α-PbO2-type SnO2 (Pbcn): theory against experiment

Bulk modulus
- calculated, PET-OMat-S (machine-learned potential): 166.7 GPa
- calculated, optB88-vdW: 152.9 GPa
- calculated, MACE-MPA-0 (machine-learned potential): 175.9 GPa
- calculated, vdW-DF: 139.9 GPa
- calculated, rigid-ion Morse (force field): 208.4 GPa
- calculated, DFT (PBE): 167.8 GPa
- calculated, PET-OMat-S+D3(BJ) (machine-learned potential): 175.1 GPa
- calculated, DFT (PBEsol): 182.5 GPa
- calculated, r2SCAN meta-GGA: 200 GPa
- calculated, r²SCAN+rVV10: 204 GPa
- experiment: 199 GPa (powder, X-ray diffraction in a diamond anvil cell)
- experiment: 208 GPa (powder, X-ray diffraction in a diamond anvil cell)